Calculations on ordered Na₀.₅Li₀.₅BiO₃ (R3) with PBE yield an electron effective mass of 0.39 m_0.
With PBE+D3(BJ), we obtain for BiScSe₂Te (R3m) an electron effective mass of 1.08 m_0.
With PBEsol, we obtain for MgAg2SiSe4 (I-4) an electron effective mass of 0.13 m_0.
With GLLB-SC, we obtain for a 2D form of ScSbSeTe₂ (+2% biaxial strain in its plane) an electron effective mass of 0.33 m_0.
With revPBE+D3(BJ), we obtain for Ga₄NP₃ (P4̄m2) (+4.5% shear strain between [100] and [001]) an electron effective mass of 0.10 m_0.
With PBEsol, we obtain for ordered AlAs₀.₈Sb₀.₂ (R3m) (+1.6% uniaxial strain along [0001], other dimensions held) an electron effective mass of 0.32 m_0.
Calculations on ordered GeZr₀.₅Ti₀.₅O₃ (Fm3̄m) with rSCAN yield an electron effective mass of 0.29 m_0.
With PBEsol, we obtain for ordered Ge₁.₅Sn₁.₅N₄ (P6̄) an electron effective mass of 0.14 m_0.
With PBE+D3(BJ), we obtain for ordered AlTe₀.₂₅Se₀.₂₅S₀.₅ (P3m1) (+2% uniaxial strain along [11-20]) (remark: doubtful: the gap is so narrow that the bands may be inverted) an electron effective mass of 0.61 m_0.
With revTPSS, we obtain for zincblende CuCl an electron effective mass of 0.22 m_0. As measured, it has an electron mass of 0.43 m_e (experimental value from a literature table).
Calculations on Mg2SnSiAs4 (C2) with PBEsol yield an electron effective mass of 0.08 m_0.
Calculations on Ta₂O₅ (Cmmm) (+3% biaxial strain in the (001) plane) with PBE (remark: doubtful) yield an electron effective mass of 0.43 m_0.
With r²SCAN, we obtain for ScPb₂TaO₆ (Pmm2) an electron effective mass of 0.34 m_0.
With r2SCAN+rVV10, we obtain for ordered Mg₀.₅Zn₀.₅SnO₂ (P4mm) an electron effective mass of 0.37 m_0.
Calculations on PbTaSbO6 (F-43m) with PBE yield an electron effective mass of 0.36 m_0.
With rSCAN, we obtain for Cd₂ZnF₆ (P3̄m1) an electron effective mass of 0.40 m_0.